Ag1 N2 Na1 O6 (space group #148)
functional: MACE-MPA-0 (machine-learned potential)
average volume per atom: 13.7 Å3/atom

antifluorite Li<sub>2</sub>Te, -1.5% (001) biaxial strain
functional: SevenNet-0 (machine-learned potential)
min. optical phonon freq. at Γ (imag. as negative): 216.1 cm⁻¹

FePSe (space group Pmn21)
functional: HSE06
ΔH<sub>f</sub>: -0.21 eV atom⁻¹

rutile SnO<sub>2</sub>, ε_[001] = -2%, uniaxial
functional: PBEsol
remark: without LO-TO splitting
highest phonon wavenumber at q = 0 (without LO–TO splitting): 738 cm⁻¹
lab value: unstrained SnO2 (rutile, P42/mnm): highest zone-centre phonon = 779.5 cm⁻¹ (powder, 80 K, Raman spectroscopy)

Hf3TaAs (space group Pm-3m)
functional: HSE06
average DOS within approximately ±0.2 eV of the Fermi level: 0.407 states/eV per atom
arithmetic mean of the Voigt and Reuss shear moduli: 62.62 GPa
isotropic Young's modulus in the Voigt–Reuss–Hill (VRH) scheme: 161.5 GPa
stiffness matrix element C11: 300.8 GPa
stiffness matrix element C12: 41.52 GPa
stiffness matrix element C44: 36.65 GPa

C1 Mo1 (space group #63), external pressure of 12 GPa
functional: PBEsol+DMFT
maximum long-time d-shell magnetic moment in the paramagnetic phase: 0.083 μB
maximum equal-time d-shell moment: 1.716 μB
quasiparticle mass enhancement: 1.073

SnGe4C (space group I-4m2), at 3 GPa
functional: SCAN
average DOS within approximately ±0.2 eV of the Fermi level: 0.193 states/eV per atom

C2 Ta1 (space group #191), lattice fixed to that of TaB<sub>2</sub>
functional: LDA
average DOS within approximately ±0.2 eV of the Fermi level: 0.486 states/eV per atom
Fermi-surface average of v<sub>F</sub>: 7.842 10⁵ m/s